DFT results

Formula; Symmetry; Case; Functional; Remark; Result; experiment
Sc2GaN3; P3m1; P3m1 order with 17% unlike pairs; HSE03; -; computed band gap 3.32 eV; -
alpha-Ga2O3; -; -; AM05; -; computed band gap 2.78 eV; band gap 5.1 eV (α, corundum)
RbO; P63/mmc; -; LDA; -; volume 18.7 Å³/atom; -
RhCo; #123; at 3 GPa; RPBE; -; "density of states within about 0.2 eV of the Fermi level 1.272 states/eV per atom; spin polarisation near the Fermi level -30.60 %; largest spin moment on one atom 1.786 μB"; -
PbSn2Si; #25; -0.75% (001) biaxial strain; LDA; -; "energy relative to the unstrained cell 0.872 meV/atom; mean in-plane stress, positive in tension -0.632 GPa"; -
PbGeCl6; #149; -; PBE+D3(BJ); -; "density 3.369 g/cm³; mean distance to the nearest neighbour 2.402 Å; lattice constant a 6.829 Å; lattice constant c 6.011 Å; mean distance from the Cl site to its 2 nearest neighbours 2.611 Å"; -
HgCs2O2; #139; -; PBE0@PBE; -; computed smallest direct gap 4.348 eV; -
Ga2Al4NP5; P3m1; -; PBEsol; -; volume 18.8 Å³/atom; -
CaMg2Sb2; P-3m1; -; PBEsol; -; computed band gap 0.68 eV; -
NbN; #225; -; PBE; -; volume 10.9 Å³/atom; volume 10.50 Å³/atom (diffraction)
Zn2Cd3MgO6; #8; +1.6% (001) biaxial strain; r2SCAN; -; computed band gap 0.75 eV; -
Cu3PBi; Pmm2; -; LDA; -; computed band gap 0.00 eV; -
WGeTi; C2/m; -; PBEsol; -; formation energy -0.22 eV/atom; -
ordered Ba0.5Sr0.5HfO3; #225; -; MACE-MPA-0 (machine-learned potential); -; "shear modulus (Hill average) 98.66 GPa; Young's modulus (Hill average) 246.1 GPa; elastic constant C11 316.9 GPa; elastic constant C12 84.77 GPa; elastic constant C44 88.49 GPa; Poisson's ratio (Hill average) 0.247"; -
BiK2CPO7; #11; +3% uniaxial deformation along [100]; PBEsol; -; electron effective mass 1.11 m_e; -
WSSe; -; atomically thin sheet; PBEsol; doubtful; ionization potential 5.22 eV; -
fcc Ni; -; -; EAM (force field); -; "shear modulus (Hill average) 83.92 GPa; Young's modulus (Hill average) 218.1 GPa; elastic constant C11 241.1 GPa; elastic constant C12 151.2 GPa; elastic constant C44 127.3 GPa; Poisson's ratio (Hill average) 0.299"; shear modulus 78 GPa (approximate), Young's modulus 200 GPa (annealed), C11 248.1 GPa (fcc, 298 K), C12 150 GPa (fcc, single crystal, 300 K), C44 122 GPa (single crystal, 298 K, zero magnetic field), Poisson's ratio 0.3 (fcc, 298 K)
zinc blende ZnSe; #216; -; PBEsol; doubtful; static dielectric constant 10.3; static permittivity 9.2 (zincblende)
IrTiO4; #65; [010]–[100] shear strain: +1.8%; PBE; -; "density of states within about 0.2 eV of the Fermi level 0.393 states/eV per atom; energy relative to the unstrained cell 0.402 meV/atom; shear stress 0.647 GPa"; -
fluorite-type Al2Au; -; -0.5% uniaxial deformation along [111]; optB88-vdW; -; "density of states within about 0.2 eV of the Fermi level 0.312 states/eV per atom; mean Fermi velocity 10.98 10⁵ m/s; energy relative to the unstrained cell 0.206 meV/atom; uniaxial stress, positive in tension -0.675 GPa"; -
MnP-type NiSi; Pnma; -; LDA; -; density of states within about 0.2 eV of the Fermi level 0.253 states/eV per atom; -
pyrite-type RuO2; -; -; GFN1-xTB (tight binding); -; bulk modulus 184 GPa; bulk modulus 399 GPa (cubic Pa-3)
Si2CGe; #156; +1.5% (0001) biaxial strain; PBE; -; strain normal to the (0001) plane -0.513 %; -
MnSnN2; C2/m; +1.6% biaxial strain in the (010) plane; PBE; -; "density of states within about 0.4 eV of the Fermi level 0.090 states/eV per atom; largest spin moment on one atom 4.299 μB; energy relative to the unstrained cell 5.812 meV/atom; mean in-plane stress, positive in tension 5.013 GPa"; -